{"compound": "LiLaPu2N4", "space_group": "No. 63", "method": "HSE", "computed band gap [eV]": 0.3}
{"compound": "KVCl5", "space_group": "Imm2", "method": "HSE", "computed band gap [eV]": 2.7}
{"compound": "C9H10ClNO5S", "space_group": "No. 2", "method": "HSE", "computed band gap [eV]": 3.0}
{"compound": "V2CAs2", "space_group": "No. 166", "method": "HSE", "computed band gap [eV]": 0.0}
{"compound": "CaThV2O8", "space_group": "I-4m2", "method": "HSE", "computed band gap [eV]": 4.6}
{"compound": "A15 Ta3Ge", "space_group": "Pm-3n", "method": "r²SCAN", "computed band gap [eV]": 0.0, "experiment": "band gap = 0 eV (A15 (Cr3Si type), a metal, no gap)"}
{"compound": "LiTlPdF6", "space_group": "P42nm", "method": "HSE", "computed band gap [eV]": 3.3}
{"compound": "Hf2ON2", "space_group": "No. 12", "method": "r²SCAN", "computed band gap [eV]": 2.1}
{"compound": "AuRhO2", "space_group": "No. 194", "method": "HSE", "computed band gap [eV]": 1.7}
{"compound": "CsTaVS5", "space_group": "No. 2", "method": "HSE", "computed band gap [eV]": 1.4}
{"compound": "Ni5InSb", "space_group": "P4/mmm", "method": "HSE", "computed band gap [eV]": 0.0}
{"compound": "Pd5Bi2Sb2", "space_group": "No. 12", "method": "HSE", "computed band gap [eV]": 0.0}
{"compound": "Ba2TiS4", "space_group": "No. 11", "method": "HSE", "computed band gap [eV]": 3.3}
{"compound": "Mg2Rh5CuSi2", "space_group": "No. 127", "method": "r²SCAN", "computed band gap [eV]": 0.0}
{"compound": "SrCoNb2N4", "space_group": "No. 63", "method": "HSE", "computed band gap [eV]": 0.0}
{"compound": "HgCoPu2O8", "space_group": "Cmmm", "method": "HSE", "computed band gap [eV]": 1.9}
{"compound": "Sr2SmPaO6", "space_group": "No. 14", "method": "HSE", "remark": "4f levels left out", "computed band gap [eV]": 5.4}
{"compound": "Mg2RhH5", "space_group": "No. 129", "method": "HSE", "computed band gap [eV]": 1.3}
{"compound": "Cs3ZnH5", "space_group": "No. 140", "method": "GW (G₀W₀@r2SCAN)", "computed band gap [eV]": 5.0}
{"compound": "Cs2Tl2MgBr6", "space_group": "C2/m", "method": "HSE", "computed band gap [eV]": 4.0}
{"compound": "LiTlPm2S4", "space_group": "No. 63", "method": "HSE", "remark": "4f levels left out", "computed band gap [eV]": 2.2}
{"compound": "Bi2Sn3Te6", "space_group": "No. 160", "method": "HSE", "computed band gap [eV]": 0.0}
{"compound": "K2BeSiSe4", "space_group": "Fddd", "method": "HSE", "computed band gap [eV]": 3.1}
{"compound": "BaCoFeCmO6", "space_group": "No. 8", "method": "HSE", "computed band gap [eV]": 0.0}
{"compound": "SrRh2(P2O7)2", "space_group": "No. 2", "method": "GW (G₀W₀@r2SCAN)", "computed band gap [eV]": 4.0}
{"compound": "KC4O3SF9", "space_group": "No. 2", "method": "HSE", "computed band gap [eV]": 7.6}
{"compound": "niobium oxynitride (NbON)", "space_group": "No. 1", "method": "HSE", "computed band gap [eV]": 2.6, "experiment": "NbON (P21/c): optical gap = 2.1 eV (at an unstated temperature, on a film)"}
{"compound": "CsCr3Se3", "space_group": "No. 176", "method": "HSE", "computed band gap [eV]": 1.7}
{"compound": "In3PaBr7", "space_group": "Cm", "method": "HSE", "computed band gap [eV]": 2.9}
{"compound": "K2SrSnTe4", "space_group": "I-42m", "method": "HSE", "computed band gap [eV]": 1.6}
{"compound": "NiPt3", "space_group": "No. 62", "method": "HSE", "computed band gap [eV]": 0.0}
{"compound": "Ac2BiH3", "space_group": "No. 12", "method": "r²SCAN", "computed band gap [eV]": 1.0}